First-principles data

Crystal & Space group & System & Method & Remark & Calculated bandgap [eV] & observed \\
\hline
rhombohedral zinc silicon nitride & R$\bar{3}$m & under biaxial strain of -3% in the (0001) plane, other dimensions fixed & LDA & - & 2.45 & - \\
cubic hafnium monosilicide & Pm$\bar{3}$m & - & PBEsol & - & 0.00 & - \\
Ge4SSeTe2 & C2/m & - & LDA & doubtful: the gap is so narrow that the bands may be crossed or inverted & 0.05 & - \\
monoclinic GaAlO$_{3}$ & Cm & -2.4% biaxial strain parallel to (100) & PBE0@PBE & - & 6.02 & GaAlO3 (alloy, R-3c): band gap = 6.45 eV (film, XPS energy-loss onset) \\